Simulation summary

- ordered BaAgAs0.5P0.5 (P-6m2): PET-MAD-S 1.6 (machine-learned potential) volume 27.0 Å³/atom
- GaSF (R3m): HSE06+D3 calculated smallest direct gap 4.595 eV
- Tl2CuPS2 (I-4m2): r²SCAN density 6.527 g/cm³, mean distance to the nearest neighbour 2.460 Å, lattice constant a 4.124 Å, lattice constant c 16.98 Å, mean distance from the Tl site to its 4 nearest neighbours 2.595 Å
- Al2ScCNO (R-3m), [11-20] axis strained by +3%, remaining dimensions unchanged: r²SCAN energy relative to the unstrained cell 11.64 meV/atom, uniaxial stress, positive in tension 10.88 GPa
- Pd5NiHf3Mg3 (Cmm2), at p = 8 GPa: optB88-vdW calculated band gap 0.00 eV
- ScCo2Hf (Fm-3m): r²SCAN density of states within about 0.2 eV of the Fermi level 0.368 states/eV per atom, mean Fermi velocity 6.042 10⁵ m/s, spin polarisation near the Fermi level 60.63 %, largest spin moment on one atom 1.198 μB
- Cs2MgGeCl6 (Fm-3m): HSE formation energy -1.69 eV/atom
- LiRh2Zr (P4/mmm): rev-vdW-DF2 lowest optical phonon at the zone centre (negative if imaginary) 111.0 cm⁻¹
- wurtzite BP (P63mc): CAM-B3LYP calculated smallest direct gap 6.666 eV; vs lab value: BP (F-43m): smallest direct gap = 4.25 eV (film, photo- and electroreflectance)
- Na2SiSO6 (R3): r²SCAN+D3(BJ) (remark: doubtful) hole mass (harmonic mean over directions) 6.606 m_e
- CsGeO6I (P312), in the RbGeO6I lattice: r²SCAN static dielectric constant 6.6
- MgS (P42/mnm), (110) plane strained biaxially by +1%: PET-MAD-S 1.6+D3(BJ) (machine-learned potential) energy relative to the unstrained cell 1.247 meV/atom, mean in-plane stress, positive in tension 0.882 GPa